Experiment gives Cr3Pt (Pm-3n) at ambient pressure a volume of 13.08 Å³/atom (diffraction). DFT-PBEsol gives A15 Cr3Pt [Pm-3n] (at 3 GPa) a volume of 12.2 A^3/atom. PET-MAD-S 1.6 (machine-learned potential) predicts that Sn₃Ge₃S₃TeSe₂ [Cm, #8] has a volume of 25.9 A^3/atom. DFT-PBEsol gives RuRhGa₂ [P4/mmm, #123] a minimum optical phonon frequency ω_min at the Γ point (imaginary modes negative) of 94.15 cm⁻¹, a phonon-limited basal-plane resistivity at 300 K of 5.882 μΩ-cm, a phonon-limited resistivity along the c axis at 300 K of 7.257 μΩ-cm, a dimensionless electron–phonon coupling λel-ph of 0.201 and an average distance an electron travels between collisions at 300 K of 19.50 nm. MACE-MPA-0 (machine-learned potential) predicts that In₅P₄Sb [R3m, #160] has a volume of 28.4 A^3/atom. DFT-PBEsol predicts that TaTiW4Mo2 [P-4m2] (remark: without LO-TO splitting) has a highest Γ-point phonon frequency of 301 cm⁻¹. DFT-PBEsol gives SiGe [P3m1, #156] a minimum optical phonon frequency ω_min at the Γ point (imaginary modes negative) of 56.94 cm⁻¹. DFT-PBEsol predicts that PbH₄O₂BrCl [Cm, #8] has a calculated smallest direct gap of 3.854 eV. HSE06+D3(BJ) predicts that ZrTe₂ [R3̄m, #166] (+1.2% axial strain in the [112̄0] direction) (remark: without LO-TO splitting) has a highest Γ-point phonon frequency of 233 cm⁻¹. In experiments on SrTiO3 (Pm-3m), the formation enthalpy is -1671 kJ/mol (298 K, Kubaschewski's thermochemical tables). DFT-r2SCAN gives SrTiO₃ [R3̄c, #167] a formation enthalpy of -3.50 eV atom⁻¹. HSE06+D3(BJ) gives SbP₃S₂Se₄ [Cm, #8] a calculated energy gap of 0.55 eV. In experiments on unstrained GaSe (R3m), the band gap is 2.0 eV. r2SCAN+D3(BJ) predicts that gamma-GaSe [R3m] (+0.8% uniaxial strain along [1-100]) has a calculated smallest direct gap of 1.355 eV. DFT-HSE06 predicts that Mg4NiGa [I422] has a minimum optical phonon frequency ω_min at the Γ point (imaginary modes negative) of 114.4 cm⁻¹. AM05 gives BiSbO₄ [I4₁/a, #88] (remark: doubtful: it includes the strain energy of another functional's geometry) a formation enthalpy of -1.13 eV atom⁻¹. When unstrained SrNbNO2 (alloy, I4/mcm) is measured, the band gap is 1.9 eV (optical absorption edge). QSGW gives SrNbNO₂ [P4mm, #99] (strained +3% in shear between [100] and [001]) a calculated energy gap of 3.83 eV. DFT-PBEsol gives La2YFe2RuSi6 [C2/m] a formation enthalpy of -0.73 eV atom⁻¹. DFT-PBEsol predicts that BaZnO₂ [Cmcm, #63] (-0.5% isotropic strain within the (001) plane) has a calculated smallest direct gap of 2.307 eV.